DFT results

According to LDA, α-tin monoxide has a C33 of 49.68 GPa and a C44 of 33.84 GPa.

At the PBE level, LaCuHf₂O₆ [P4/mmm] shows a C33 of 315.7 GPa, a C44 of 24.54 GPa, a Poisson's ratio (Hill) of 0.354, a vL (polycrystal) of 5.499 km s⁻¹, a shear sound speed (polycrystalline) of 2.612 km s⁻¹ and a Debye temperature (elastic) of 364.7 K.

According to r2SCAN, lonsdaleite (carbon) has a C33 of 1352 GPa, a C44 of 488.2 GPa, a Poisson's ratio (Hill) of 0.064, a Vickers hardness HV from an empirical formula of 83.92 GPa, a vL (polycrystal) of 18.39 km s⁻¹ and a shear sound speed (polycrystalline) of 12.55 km s⁻¹. When C (Fd-3m) is measured, the transverse speed of sound is 12.35 km/s (295 K, Voigt-Reuss-Hill average of measured elastic constants). When C (cubic, Fd-3m) is measured, the longitudinal speed of sound is 18.2 km/s. When C (diamond, Fd-3m) is measured, the Poisson's ratio is 0.07 (CVD) and the Knoop hardness is 7000 kgf/mm² (298 K).

According to PBEsol, GePb₄ [R3̄m] has a C33 of 50.24 GPa and a C44 of 10.28 GPa.

According to rev-vdW-DF2, 2H-tungsten disulfide [P6₃/mmc] has a C33 of 52.25 GPa, a C44 of 17.45 GPa and a Poisson's ratio (Hill) of 0.206.

According to PBE, Li₂CdSiS₄ [I4̄] has a C33 of 57.19 GPa, a C44 of 26.69 GPa and a directional harmonic mean hole mass ⟨1/mh*⟩⁻¹ of 1.448 m_0.

According to PBEsol, ordered In₀.₅Ga₀.₅N [P4̄m2] has a C33 of 221.2 GPa, a C44 of 104.5 GPa, a Poisson's ratio (Hill) of 0.301, a Vickers hardness HV from an empirical formula of 11.07 GPa, a vL (polycrystal) of 6.226 km s⁻¹ and a shear sound speed (polycrystalline) of 3.322 km s⁻¹.

According to PBEsol, GaPO₄ (gallium phosphate) [I4̄] has a C33 of 54.24 GPa, a C44 of 19.66 GPa, a Poisson's ratio (Hill) of 0.194, a vL (polycrystal) of 4.067 km s⁻¹, a shear sound speed (polycrystalline) of 2.506 km s⁻¹ and a Debye temperature (elastic) of 333.6 K.

According to PBEsol, α-germanium nitride has a C33 of 320.4 GPa and a C44 of 84.41 GPa.

According to PBEsol, ordered InP₀.₅Sb₀.₅ [R3m] has a C33 of 98.65 GPa and a C44 of 21.20 GPa.

According to rev-vdW-DF2, 2H-tungsten ditelluride has a C33 of 47.71 GPa, a C44 of 20.68 GPa and a Poisson's ratio (Hill) of 0.183.

At the PBE+D3(BJ) level, 1T-hafnium diselenide shows a C33 of 46.47 GPa and a C44 of 14.43 GPa.

According to GFN1-xTB (tight binding), Ge₅C₃ [P3m1] has a C33 of 74.85 GPa and a C44 of 6.77 GPa.

According to LDA, LiAsO3 [R-3c] has a C33 of 97.35 GPa, a C44 of 27.00 GPa, a Poisson's ratio (Hill) of 0.263, a vL (polycrystal) of 4.941 km s⁻¹, a shear sound speed (polycrystalline) of 2.804 km s⁻¹ and a Debye temperature (elastic) of 428.4 K.

According to r2SCAN, hexagonal close-packed rhenium has a C33 of 702.4 GPa, a C44 of 163.8 GPa, a Poisson's ratio (Hill) of 0.297, a vL (polycrystal) of 5.485 km s⁻¹, a shear sound speed (polycrystalline) of 2.945 km s⁻¹ and a Debye temperature (elastic) of 399.6 K. In experiments on it, the C33 is 682.7 GPa (single crystal, 298 K), the C44 is 161 GPa (single crystal), the Poisson's ratio is 0.293, the longitudinal speed of sound is 5.36 km/s (298 K), the transverse speed of sound is 2930 m/s (hcp) and the Debye temperature is 430 K (hcp).

At the PBE level, ZrRuPtSi2 [I-4m2] shows a C33 of 342.2 GPa, a C44 of 73.50 GPa, a direction-averaged ωp of 4.810 eV, a Drude plasma frequency for light polarized in the basal plane of 4.201 eV, an intraband plasma frequency ωp (E ∥ c) of 5.841 eV and a ρ0λ averaged over transport directions of 13.29 10⁻¹⁶ Ω m².